Simulation summary

tetragonal caesium superoxide, +2.4% (001) biaxial strain; DFT (PBEsol); volume 23.2 Å³ per atom [experimental value: unstrained CsO2 (I4/mmm): volume 24.55 Å³/atom (diffraction)]
Al4CaBaSe4Te4 (space group No. 21); r2SCAN meta-GGA; volume 31.1 Å³ per atom
MgIn2S3 (space group P-3m1); DFT (PBEsol); volume 20.5 Å³ per atom
L12 Co3V, +1% (111) biaxial strain; DFT-LDA; volume 10.3 Å³ per atom [experimental value: unstrained Co3V (P6/mmm): volume 11.21 Å³/atom (diffraction)]
Sr4Ru2CoNiSi4 (space group Fmm2); r2SCAN meta-GGA; volume 24.1 Å³ per atom
MoNiAg2Al6 (space group Amm2), -1% uniaxial strain along [100]; HSE06 hybrid DFT; volume 15.0 Å³ per atom
bcc metallic silver; DFT-LDA; volume 16.3 Å³ per atom [experimental value: Ag (Fm-3m): volume 17.05 Å³/atom (293 K, diffraction)]
Pb2Sn2SeTe3 (space group No. 156); rev-vdW-DF2; volume 39.7 Å³ per atom
Mo6CrNb (space group No. 123); PET-OMat-S (machine-learned potential); volume 15.6 Å³ per atom
W3TiS4Se4 (space group No. 156); r²SCAN+D3(BJ); volume 19.5 Å³ per atom
LuNb2Al4 (space group I4/mmm), +1% biaxial strain in the (001) plane; r²SCAN+SOC; volume 18.4 Å³ per atom
CrB-type vanadium monoboride, -4.5% axial strain in the [010] direction; DFT (PBEsol); volume 8.6 Å³ per atom [experimental value: unstrained VB (Cmcm): volume 9.43 Å³/atom (diffraction)]